Y₂MoCrSi₂C in Cm by r²SCAN → magnetic moment 0.0 μB/atom
Ag₃CrF₇ in Cm by r2SCAN+U → magnetic moment 0.2 μB/atom
alpha-FeSO4 in Cmcm by r2SCAN+U → magnetic moment 0.0 μB/atom
Ba₂₀Ga₅Ir₇O₄₄ in Pm by r²SCAN → magnetic moment 0.0 μB/atom
Ca₃CoRhO₆ in P1̄ by r2SCAN+U → magnetic moment 0.0 μB/atom [experimental value: Ca3CoRhO6 (R-3c): saturation moment per atom = 0.3636 μB (in a saturating field, field-induced saturation magnetisation)]
NpSnBr₆ in C2/m by r2SCAN+rVV10 → magnetic moment 0.0 μB/atom
Tl₃Ni₂F₇ in Cmmm by r2SCAN+U+rVV10 → magnetic moment 0.0 μB/atom
Fe₂Si in P3̄m1 by r²SCAN → magnetic moment 0.0 μB/atom
SrRuO₃ in C222₁ by r²SCAN → magnetic moment 0.0 μB/atom [experimental value: SrRuO3 (Pnma): saturation moment per atom = 0.32 μB]
C10H16Cl4CuN2 in P1 by r2SCAN+rVV10 → magnetic moment 0.0 μB/atom
Ba₅V₅O₁₄ in C2/m by r2SCAN+U → magnetic moment 0.3 μB/atom
CsU2O6 in Imma by r2SCAN+U → magnetic moment 0.0 μB/atom
La₈CN₃ in C2/m by r2SCAN+rVV10 → magnetic moment 0.2 μB/atom
MgMnSb2S4Br2 in C2/m by r2SCAN+rVV10 → magnetic moment 0.0 μB/atom
RuNbO₄ in I4₁md by r²SCAN → magnetic moment 0.2 μB/atom
GdBiO3 in Cm by r²SCAN → magnetic moment 0.0 μB/atom